Computed values

Compound, Space group, System, Theory, Remark, Result, observed
TiCoCu, I4mm, +0.8% biaxial strain in the (001) plane, PBEsol+DMFT, -, largest lasting moment of a d shell in the paramagnet 0.377 μB; largest instantaneous moment of a d shell 1.619 μB; mass enhancement of the quasiparticles 1.490, -
KBaP, F4̄3m, -2.4% (110) biaxial strain, rSCAN, -, mean electron mass 0.27 m_e, -
Y₃Co₂Sn₃, C2/m, -2.25% (001) biaxial strain, PBEsol+DMFT, -, largest lasting moment of a d shell in the paramagnet 0.147 μB; largest instantaneous moment of a d shell 1.388 μB; mass enhancement of the quasiparticles 1.181, -
InGa₂AlSb₄, Ama2, -, r²SCAN, -, onset of strong absorption (10 per μm) 1.667 eV; reflectance at 589 nm 42.31 %; refractive index at 589 nm 4.281; extinction coefficient at 589 nm 1.338; refractive index at 193 nm 0.776; extinction coefficient at 193 nm 2.247, -
Co3RuNi4Si4, P-1, +2% biaxial strain in the (100) plane, PBEsol, -, volume 11 Å³/atom, -
tetragonal BiOBr, P4/nmm, -, LDA, -, onset of strong absorption (10 per μm) 3.255 eV; reflectance at 589 nm 23.91 %; refractive index at 589 nm 2.914; extinction coefficient at 589 nm 0.000; refractive index at 193 nm 1.408; extinction coefficient at 193 nm 2.105, "BiOBr (layered BiOBr, P4/nmm): refractive index = 2.2 (nanostructure, at 1550 nm, in the basal plane, spectral ellipsometry)"
ZnS (zinc monosulfide), P6₃mc, [112̄0] axis strained uniaxially by +1.2%, r²SCAN, -, mean transverse strain -0.328 %, -
Na₂Li₂MoO₄, C2/m, -, r²SCAN, -, density of states within about 0.2 eV of the Fermi level 0.356 states/eV per atom; spin polarisation near the Fermi level 100 %, -
C₄H₅BrN₂O, P1̄, "under biaxial strain of -3% in the (001) plane, other dimensions fixed", rVV10, doubtful, mean electron mass 3.16 m_e, -
Ba₂UNiO₆, Fm3̄m, -, PBEsol, -, lattice constant a 8.251 Å; density 7.892 g/cm³; mean distance to the nearest neighbour 2.225 Å, a = 8.336 Å (experimental value quoted from Galasso)
Tl₂MgCl₂I₂, I4/mmm, external pressure of 1.5 GPa, HSE06, -, lattice constant a 4.932 Å; lattice constant c 17.61 Å; density 5.877 g/cm³; mean distance to the nearest neighbour 2.880 Å; mean distance from the Tl site to its 9 nearest neighbours 3.483 Å, -
Nb₂Sn, I4/mmm, -, r²SCAN, -, density of states within about 0.2 eV of the Fermi level 0.437 states/eV per atom; mean Fermi velocity 4.718 10⁵ m/s; shear modulus (Hill average) 83.95 GPa; Young's modulus (Hill average) 214.8 GPa; elastic constant C11 243.7 GPa; elastic constant C12 123.8 GPa, -
Sr₂Pd₂TeSeO₁₂, C2, -, r2SCAN+rVV10, -, volume 13 Å³/atom, -
MgZnCu₂N, P4/mmm, -, TM, -, volume 13 Å³/atom, -
Mo₂Ru₇Co, P3m1, -, r²SCAN, -, density of states within about 0.2 eV of the Fermi level 0.905 states/eV per atom; spin polarisation near the Fermi level -3.49 %; largest spin moment on one atom 1.577 μB, -
In₃B₂SbAs₄, Imm2, -, r²SCAN, -, lattice constant a 3.890 Å; lattice constant b 3.973 Å; lattice constant c 29.85 Å; density 5.669 g/cm³; mean distance to the nearest neighbour 2.388 Å; shortest distance from In to its first shell of neighbours 2.574 Å, -
CoCu, Pm3̄m, external pressure of 10 GPa, SCAN+rVV10, -, net moment 0.9 μB/atom, -
CrFe2Rh, I4/mmm, -, LDA, doubtful: it includes the strain energy of another functional's geometry, energy of formation 0.0 eV/atom, -
BiInS₃, Cmc2₁, -, r2SCAN+D3(BJ), -, volume 27 Å³/atom, -
Rh₃Co₄Ni, Pm, [100]–[010] shear strain: +6.75%, PBEsol+DMFT, -, largest lasting moment of a d shell in the paramagnet 0.944 μB; largest instantaneous moment of a d shell 1.707 μB; mass enhancement of the quasiparticles 2.093, -
SrCu₄Sn₂, I4/mcm, -, HSE12s, -, volume 19 Å³/atom, -
Cd2RhAl3, R-3m, at 10 GPa, PBEsol, -, theoretical band gap 0.0 eV, -
SrMgZn2In2, P-3m1, -, PBEsol, -, energy of formation -0.2 eV/atom, -
beta-V2O5, P21/m, "+2% biaxial strain in the (001) plane, other dimensions held", r2SCAN+D3(BJ), doubtful, mean electron mass 1.20 m_e, -
LiAgB2S4, I-4, +2.25% shear strain between [110] and [001], PBEsol, -, energy relative to the unstrained cell 1.129 meV/atom; shear stress 1.071 GPa, -
In₃VO₄, Imm2, -, HSE06, -, theoretical smallest direct gap 1.664 eV, -
Mn2FeAl, Fm-3m, -, RPA@PBEsol, not the ground state; doubtful: it includes the strain energy of another functional's geometry, energy of formation -0.1 eV/atom, -
Co2MnGa, P4/mmm, P4/mmm order with 33% unlike pairs, SOGGA, doubtful: the result may owe much to the strain of another method's geometry, net moment 1.1 μB/atom, "Co2MnGa (L21 full Heusler (Cu2MnAl type), Fm-3m): saturation moment per atom = 1.012 μB (magnetometry)"
Zr₂PdSi₂, P4/mbm, -, BEEF-vdW, -, energy of formation -0.9 eV/atom, -
RuTiTaO₆, P4₂nm, -, PET-OMat-S (machine-learned potential), -, volume 11 Å³/atom, -
Ru₂Ge₃, C2/c, -, mBEEF, doubtful: it includes the strain energy of another functional's geometry, energy of formation -0.3 eV/atom, -
AgNaIn₂Te₄, I4̄2m, -, PET-OMat-S (machine-learned potential), -, energy of formation -0.4 eV/atom, -